{"formula": "ZnCu2GeS3Te", "sg": "Cm, #8", "xc": "PBEsol+D3(BJ)", "remark": "doubtful: the gap is so narrow that the bands may be crossed or inverted", "theoretical E_g [eV]": 0.06}
{"formula": "MgTe", "sg": "P4/nmm, #129", "xc": "LAK", "theoretical E_g [eV]": 2.43, "observed": "MgTe (phase not stated): band gap = 3.49 eV"}
{"formula": "Au2Pt4CdMg5", "sg": "I4/mmm, #139", "xc": "HSEsol", "theoretical E_g [eV]": 0.00}
{"formula": "ThSe2Cl2", "sg": "C2/m, #12", "case": "+3% biaxial strain in the (001) plane", "xc": "HSE06+D3(BJ)", "theoretical E_g [eV]": 1.75}
{"formula": "PbSnPt2Mg4Sr2", "sg": "Amm2, #38", "xc": "DFT (PBEsol)", "theoretical E_g [eV]": 0.00}
{"formula": "Cd5Ca", "sg": "P6/mmm, #191", "xc": "PBEsol+SOC", "theoretical E_g [eV]": 0.00}
{"formula": "Ta5Mo", "sg": "P-3m1", "xc": "SCAN", "theoretical E_g [eV]": 0.00}
{"formula": "ZrTiCN", "sg": "R3m, #160", "xc": "rev-vdW-DF2", "theoretical E_g [eV]": 0.00}
{"formula": "NbScO4", "sg": "C2/m, #12", "case": "on the lattice of AlNbO4", "xc": "HSE06 hybrid DFT", "theoretical E_g [eV]": 5.09, "observed": "NbScO4 (P2/c): optical gap = 4.8 eV (from a fit with excitons, not a Tauc plot, at room temperature, by diffuse reflectance, on a powder)"}
{"formula": "Al6HfY", "sg": "P-6m2, #187", "xc": "HISS+SOC", "theoretical E_g [eV]": 0.00}
{"formula": "Cs2KMoBrF5", "sg": "I4mm", "case": "+3% biaxial strain in the (001) plane, other dimensions held", "xc": "HSE06 hybrid DFT", "theoretical E_g [eV]": 3.55}
{"formula": "In3Hg3As2PSe3", "sg": "Cm, #8", "xc": "HSE06 hybrid DFT", "theoretical E_g [eV]": 0.35}
{"formula": "PtPbSeTe", "sg": "Pmn21", "xc": "r²SCAN+rVV10", "theoretical E_g [eV]": 0.00}
{"formula": "Ga3CuAs2Te2", "sg": "P-4m2, #115", "case": "+0.5% biaxial strain in the (110) plane", "xc": "DFT (PBEsol)", "theoretical E_g [eV]": 0.00}
{"formula": "Mg2BN2I", "sg": "C2/c", "xc": "B3LYP", "theoretical E_g [eV]": 4.89}
{"formula": "ZnWN2", "sg": "P63/mmc", "case": "-2.25% biaxial strain in the (10-10) plane, other dimensions held", "xc": "HSE06 hybrid DFT", "theoretical E_g [eV]": 1.10}